1. triclinic Si4Ge3Sn in P1, Ga-on-Sn substitution, 1 in every 4 substituted: DFT (r2SCAN) unit-cell edge length a 3.947 Å, b 6.910 Å, unit-cell parameter c 6.930 Å, avg. dopant–NN distance (4 neighbors) 2.422 Å, volume change per atom -1.504 %
2. rhombohedral TiMg2GeO6 in R3: DFT (PBEsol) unit-cell edge length a 5.018 Å, unit-cell parameter c 13.78 Å
3. W4GeSi7 in Amm2, Zn substituting for Si (site 3 of 5), 1 in 14: DFT (PBE) unit-cell edge length a 3.241 Å, b 6.484 Å, unit-cell parameter c 15.99 Å, avg. dopant–NN distance (10 neighbors) 2.668 Å, volume change per atom 0.557 %
4. WTiMo2Te8 in Cm: rVV10 unit-cell edge length a 7.299 Å, b 28.08 Å, unit-cell parameter c 3.632 Å
5. trigonal Hg2Cd2SeTe3 in P3m1: DFT (PBEsol) unit-cell edge length a 4.522 Å, unit-cell parameter c 14.82 Å
6. hexagonal RuFe7 in P-6m2, Cu-on-Fe substitution (site 3 of 3), 1 in every 21 substituted: DFT (r2SCAN) unit-cell edge length a 5.122 Å, unit-cell parameter c 4.407 Å, avg. dopant–NN distance (12 neighbors) 2.609 Å
7. rock-salt PbTe: DFT (PBE) unit-cell edge length a 6.566 Å [experimental value: a = 6.44 Å (NaCl type (B1))]
8. hcp Zn: DFT (PBE) unit-cell edge length a 2.625 Å, unit-cell parameter c 5.099 Å, mass density 7.135 g cm⁻³, mean nearest-neighbor separation 2.625 Å, minimum atomic pair distance r_min 2.625 Å [experimental value: a = 2.66, c = 4.937 Å (hcp), density 7.14 g/cm³ (distorted hcp, 298 K)]
9. tetragonal CdHgSTe in P-4m2, Ga-on-Cd substitution, dopant: Ga, 12.5%: DFT (r2SCAN) unit-cell edge length a 4.423 Å, unit-cell parameter c 12.35 Å, avg. dopant–NN distance (4 neighbors) 2.501 Å, volume change per atom -0.333 %
10. tetragonal LaC2, N-on-C substitution, 1 in every 16 substituted: DFT (r2SCAN) unit-cell edge length a 3.939 Å, unit-cell parameter c 6.542 Å, average distance from the dopant site to its nearest neighbor 1.275 Å, volume change per atom -0.926 %
11. orthorhombic PdSr2O3 in Immm: DFT (r2SCAN) unit-cell edge length a 3.540 Å, b 4.005 Å, unit-cell parameter c 12.82 Å, mass density 6.022 g cm⁻³, mean nearest-neighbor separation 2.176 Å, minimum atomic pair distance r_min 2.002 Å [experimental value: a = 3.539, b = 3.985, c = 12.847 Å (diffraction, on the paper's own axes), density 6.06 g/cm³ (X-ray density, X-ray powder diffraction)]
12. SnPtS2Se2 in P2/m: r²SCAN+D3(BJ) unit-cell edge length a 5.748 Å, b 3.700 Å, unit-cell parameter c 6.362 Å, mass density 6.578 g cm⁻³, mean nearest-neighbor separation 2.468 Å, angle between the a and c axes of the conventional cell 91.07 °